DFT results

| Crystal | Space group | expt. | Method | Volume per atom [Å³/atom] |
|---|---|---|---|---|
| W2Si3As3Se4 | P-6 | - | r²SCAN+D4 | 23 |
| orthorhombic V2Mo3O14 | Pmn21 | - | r²SCAN+U | 14 |
| tetragonal GaSnNbO6 | I-4 | - | DFT-r2SCAN | 11 |
| trigonal InGeS | P3m1 | - | r²SCAN+rVV10 | 26 |
| rhombohedral (NO)(PF6) | R3 | - | r²SCAN+rVV10 | 12 |
| monoclinic CdSb2 | P21/c | - | r²SCAN+rVV10 | 35 |
| monoclinic ZnMoO4 | C2/m | ZnMoO4 (P-1): volume 14.27 Å³/atom (diffraction) | DFT-r2SCAN | 13 |
| trigonal Ag3Zn2Ga | P-3m1 | - | DFT-r2SCAN | 16 |
| LiO2 | R-3m | LiO2 (Fm-3m): volume 8.59 Å³/atom (diffraction) | DFT (LDA) | 8 |
| TmCuO2 | R-3m | - | r²SCAN+U | 15 |
| CuGe2N3 | Cmc21 | - | r²SCANh | 11 |
| rhombohedral TlBa6Zr6SbO21 | R-3 | - | DFT-r2SCAN | 15 |
| cubic PtZn4 | Im-3m | - | DFT-r2SCAN | 19 |
| tetragonal LiCdIn3As4 | P-4m2 | - | r²SCAN+rVV10 | 26 |
| monoclinic LiMgGa2AlTe4 | P21/c | - | r²SCAN+rVV10 | 30 |
| trigonal CaMgZn4Al4Ge4 | P3m1 | - | DFT-r2SCAN | 20 |